mBJ gives Hf3Si3N8 (C2) a calculated largest gap near EF of 2.808 eV and a calculated E_gap (HOMO-LUMO) of 2.808 eV. DFT-r2SCAN predicts that a Ga_Li center in LiNbO3-type LiTaO3 (1 in every 8 substituted) (remark: doubtful: the moment doesn't fit the electron count, so bands are partly filled on this k-mesh) has a calculated largest gap near EF of 4.074 eV and a calculated E_gap (HOMO-LUMO) of 0.000 eV. When undoped LiTaO3 (R3c) is measured, the band gap is 4.5 eV (UV absorption edge). DFT-HSE06 predicts that SiC (P3m1) has a calculated largest gap near EF of 2.667 eV and a calculated E_gap (HOMO-LUMO) of 2.667 eV. When SiC (6H, P63mc) is measured, the band gap is 3.02 eV (indirect). DFT-HSE06 predicts that a neutral B-on-P antisite (site 6 of 6) in InAl3B2P6 (P1) (24-atom cell) has a calculated largest gap near EF of 0.276 eV and a calculated E_gap (HOMO-LUMO) of 0.000 eV. BLYP gives a Zn_W center in BaWO4 (C2/c, monoclinic) (1 in every 4 substituted) (remark: doubtful) a calculated largest gap near EF of 3.760 eV. DD-PBE0 predicts that CsRbY2Se4 (P-6m2, hexagonal) has a calculated largest gap near EF of 3.187 eV and a calculated E_gap (HOMO-LUMO) of 3.187 eV. DFT-HSE06 predicts that Li substituting for Na in CsNa2H3 (Immm) (1 in 18) has a calculated largest gap near EF of 3.855 eV and a calculated E_gap (HOMO-LUMO) of 3.855 eV. SCAN gives a Bi_Te center in BeTe (P4_2/mnm, tetragonal) (1 in every 16 substituted) a calculated largest gap near EF of 1.728 eV and a calculated E_gap (HOMO-LUMO) of 0.000 eV. As measured, undoped BeTe (F-43m) has a band gap of 2.8 eV (indirect). DFT-r2SCAN gives an Ir_In center in hexagonal InGaO3 (P6_3/mmc, hexagonal) (1 in every 8 substituted) a calculated largest gap near EF of 1.682 eV and a calculated E_gap (HOMO-LUMO) of 0.436 eV. As measured, undoped InGaO3 (β-Ga2O3 type, C2/m) has a band gap of 3.3 eV (approximate). DFT-HSE06 predicts that an As_V center in B-V2O5 (C2/c, monoclinic) (1 in every 8 substituted) has a calculated largest gap near EF of 3.104 eV and a calculated E_gap (HOMO-LUMO) of 3.104 eV. In the lab, undoped V2O5 (Pmmn) shows a band gap of 2.23 eV. DFT-HSE06 predicts that a H_O center (site 2 of 5) in Ba2TiSnO6 (Pmm2, orthorhombic) (4.17% H doping) (remark: doubtful: the run may have ended in a false, metastable or unconverged electronic or spin state) has a calculated largest gap near EF of 3.365 eV, a calculated E_gap (HOMO-LUMO) of 0.000 eV, a cell spin magnetic moment of 0.000 μ_B and a maximum local spin moment of 0.000 μ_B. DFT-HSE06 predicts that a neutral Al vacancy (site 1 of 2) in AlSeO4F (P-1) (28-atom cell) has a calculated largest gap near EF of 2.420 eV, a calculated E_gap (HOMO-LUMO) of 0.781 eV, a cell spin magnetic moment of 3 μ_B and a maximum local spin moment of 0.594 μ_B. DFT-r2SCAN predicts that BaO2 (Cmce, orthorhombic) has a calculated largest gap near EF of 3.155 eV and a calculated E_gap (HOMO-LUMO) of 3.155 eV. DD-PBE0 gives SiO2 (C2, monoclinic) a calculated largest gap near EF of 10.94 eV and a calculated E_gap (HOMO-LUMO) of 10.94 eV. As measured, SiO2 (amorphous, fused silica) has a band gap of 8.9 eV. DFT-HSE06 gives a Sc_Zn center in Zn2SiO4 (I-42d, tetragonal) (1 in every 8 substituted) a calculated largest gap near EF of 4.387 eV and a calculated E_gap (HOMO-LUMO) of 0.000 eV. In the lab, undoped Zn2SiO4 (willemite, R-3) shows a band gap of 5.4 eV. DFT-HSE06 predicts that Ge substituting for In in InGa3N4 (R3m) (1 in 4) has a calculated largest gap near EF of 1.910 eV and a calculated E_gap (HOMO-LUMO) of 0.000 eV. In the lab, InGa3N4 (alloy, P63mc) shows a band gap of 2.55 eV (film, 105 nm, 295 K, optical transmission). DFT-HSE06 gives a neutral Zn-on-Cd antisite in CdZn3S2Se2 (Pm) (32-atom cell) a calculated largest gap near EF of 2.389 eV and a calculated E_gap (HOMO-LUMO) of 2.389 eV. TM gives a neutral Zn-on-Cd antisite (next to 4 S) in Cd2Zn4S5Se (Cm) (36-atom cell) a calculated largest gap near EF of 1.396 eV and a calculated E_gap (HOMO-LUMO) of 1.396 eV. DFT-r2SCAN predicts that a V_Sb⁰ center (4-fold site) in RbMg4Sb3 (P4/mmm, tetragonal) (simulation box of 32 atoms) (remark: doubtful) has a calculated largest gap near EF of 0.689 eV. HISS gives Sr5LuO12 (Pm, monoclinic) (long dopant–dopant distance) a calculated largest gap near EF of 5.096 eV and a calculated E_gap (HOMO-LUMO) of 5.096 eV. r²SCANh gives CsLi2BaBr5 (P4/mmm, tetragonal) a calculated largest gap near EF of 5.460 eV and a calculated E_gap (HOMO-LUMO) of 5.460 eV. GW (G0W0 from HSE06) gives MgZnGa4O8 (R3m, rhombohedral) a calculated largest gap near EF of 4.942 eV and a calculated E_gap (HOMO-LUMO) of 4.942 eV. Measurements on Zn0.5Mg0.5Ga2O4 (alloy, spinel, Fd-3m) find an optical gap of 4.75 eV (single crystal, 298 K, direct, from α² extrapolation, optical absorption). DFT-HSE06 predicts that monazite-type BiPO4 (P21/c) has a calculated largest gap near EF of 5.366 eV and a calculated E_gap (HOMO-LUMO) of 5.366 eV. In experiments on BiPO4 (P21/c), the band gap is 3.92 eV (powder, diffuse reflectance). DFT-PBEsol gives a S_Se center in Bi2O2Se (I4/mmm, tetragonal) (1 in every 5 substituted) a calculated largest gap near EF of 0.536 eV and a calculated E_gap (HOMO-LUMO) of 0.536 eV. DFT-r2SCAN predicts that a Cl_N⁰ center in Ca2NCl (P6_3/mmc, hexagonal) (simulation box of 32 atoms) has a calculated largest gap near EF of 2.431 eV and a calculated E_gap (HOMO-LUMO) of 0.000 eV. B3PW91 predicts that CaPb2Te3 (P-3m1, trigonal) has a calculated largest gap near EF of 1.924 eV and a calculated E_gap (HOMO-LUMO) of 1.924 eV. DFT-HSE06 gives 4H-SnS2 a calculated largest gap near EF of 2.155 eV and a calculated E_gap (HOMO-LUMO) of 2.155 eV. In the lab, it shows a band gap of 2.22 eV (4-layer polytype, optical absorption). HSE06+SOC gives a Cl_i⁰ center in CsMnBiCl6 (P312, trigonal) (simulation box of 27 atoms) (remark: doubtful) a calculated largest gap near EF of 1.717 eV. DFT-HSE06 gives a Cl_Se center (next to 3 Cd and 1 Hg) in Cd3HgSe2Te2 (Pm, monoclinic) (1 in every 8 substituted) a calculated largest gap near EF of 0.502 eV and a calculated E_gap (HOMO-LUMO) of 0.000 eV. r²SCAN0 gives a Hg_Te⁰ center (next to 1 Cd and 3 Hg) in CdHgSeTe (P3m1, trigonal) (simulation box of 32 atoms) (remark: doubtful) a calculated largest gap near EF of 0.833 eV and a calculated E_gap (HOMO-LUMO) of 0.833 eV. DD-r²SCANH gives GaS (R-3m) a calculated largest gap near EF of 2.868 eV and a calculated E_gap (HOMO-LUMO) of 2.868 eV. Measurements on GaS (3-layer polytype, R-3m) find a band gap of 2.55 eV (film, room-temperature photoluminescence). r²SCAN-L predicts that RbRuCl6 (R-3m, rhombohedral) has a calculated largest gap near EF of 0.698 eV and a calculated E_gap (HOMO-LUMO) of 0.698 eV.